Calculated properties

PbBr2 in Fm-3m by DFT (LDA) (remark: without LO-TO splitting) -> highest phonon wavenumber at q = 0 (without LO–TO splitting) 121 1/cm
rhombohedral La2Rh in R-3m, -2.4% (0001) biaxial strain by DFT-r2SCAN (remark: without LO-TO splitting) -> highest phonon wavenumber at q = 0 (without LO–TO splitting) 128 1/cm
orthorhombic WRuAl2 in Amm2 by DFT-PBEsol (remark: without LO-TO splitting) -> highest phonon wavenumber at q = 0 (without LO–TO splitting) 397 1/cm
cubic V4FeW3 in Im-3m by DFT-PBEsol (remark: without LO-TO splitting) -> highest phonon wavenumber at q = 0 (without LO–TO splitting) 326 1/cm
LiC2O2 in C2/m, +1% biaxial strain in the (010) plane by HISS (remark: without LO-TO splitting) -> highest phonon wavenumber at q = 0 (without LO–TO splitting) 1955 1/cm
trigonal Mg2Cd2SSe3 in P3m1, +2% equibiaxial strain in (11-20), other strain components zero by DFT-PBEsol (remark: without LO-TO splitting) -> highest phonon wavenumber at q = 0 (without LO–TO splitting) 331 1/cm
TiMoNiAl in F-43m by PET-OMat-S (machine-learned potential) (remark: without LO-TO splitting) -> highest phonon wavenumber at q = 0 (without LO–TO splitting) 307 1/cm
monoclinic barium calcium tungstate (Ba2CaWO6) in C2/m, -2% uniaxial strain parallel to [001] by DFT-PBEsol (remark: without LO-TO splitting) -> highest phonon wavenumber at q = 0 (without LO–TO splitting) 824 1/cm; vs observed: unstrained Ba2CaWO6 (I4/m): highest zone-centre phonon 834 cm⁻¹ (powder, Raman)
In5GaP5Bi in Pmm2 by DFT-PBEsol (remark: without LO-TO splitting) -> highest phonon wavenumber at q = 0 (without LO–TO splitting) 320 1/cm
LiLuC2O6 in R-3, +0.8% uniaxial strain along [0001] by DFT-PBEsol (remark: without LO-TO splitting) -> highest phonon wavenumber at q = 0 (without LO–TO splitting) 1432 1/cm
Sr3ZnN2O in P4/mmm by DFT-PBEsol (remark: without LO-TO splitting) -> highest phonon wavenumber at q = 0 (without LO–TO splitting) 671 1/cm
tetragonal Zn2SnGeP4 in I-4, applied [100]–[001] shear of +3.6% by DFT-PBEsol (remark: without LO-TO splitting) -> highest phonon wavenumber at q = 0 (without LO–TO splitting) 368 1/cm
Ir2CuPtAl4 in C222 by PET-OMat-S (machine-learned potential) (remark: without LO-TO splitting) -> highest phonon wavenumber at q = 0 (without LO–TO splitting) 463 1/cm
orthorhombic CaAg in Cmcm by DFT-HSE06 (remark: without LO-TO splitting) -> highest phonon wavenumber at q = 0 (without LO–TO splitting) 166 1/cm
rhombohedral LaPd2Sn in R-3m by PET-OMat-S (machine-learned potential) (remark: without LO-TO splitting) -> highest phonon wavenumber at q = 0 (without LO–TO splitting) 167 1/cm
tetragonal YCuOS in P4/nmm, at 5 GPa by DFT-HSE06 (remark: without LO-TO splitting) -> highest phonon wavenumber at q = 0 (without LO–TO splitting) 573 1/cm